Q: What does BEEF-vdW give for Ga2 Te5 (space group Cmc2_1, no. 36)?
A: The atomic volume is 35.9 Å³/atom.

Q: What does GGA-PBEsol give for Ca2PI (space group P-3m1)?
A: The atomic volume is 29.5 Å³/atom.
Measurements on Ca2PI (R-3m) find a volume of 29.75 Å³/atom (diffraction).

Task: estimate the PET-OMat-S (machine-learned potential) result for ordered Cd0.4Zn0.6Se0.6Te0.4 (space group R3m, no. 160) ((11-20) biaxial strain, ε = +0.5%).
Answer: atomic volume 28.6 Å³/atom

Q: What does r²SCAN-L give for Zn2HfSnO6 (space group R3)?
A: The atomic volume is 11.6 Å³/atom.

Q: What does HISS+SOC give for Sc3SeS2 (space group Immm)?
A: The atomic volume is 18.3 Å³/atom.

Q: What does r²SCAN give for Ac1 Cs2 La1 S1 Se3 (space group Pm, no. 6)?
A: The atomic volume is 36.9 Å³/atom.

Q: What does PET-OMat-S (machine-learned potential) give for Br3 Cs1 Ge1 (space group Pnma, no. 62)?
A: The atomic volume is 36.4 Å³/atom.

Q: What does MACE-MPA-0 (machine-learned potential) give for Ca1 O4 Ru1 (space group I4_1/a, no. 88) ((001) biaxial strain, ε = +1%)?
A: The atomic volume is 13.7 Å³/atom.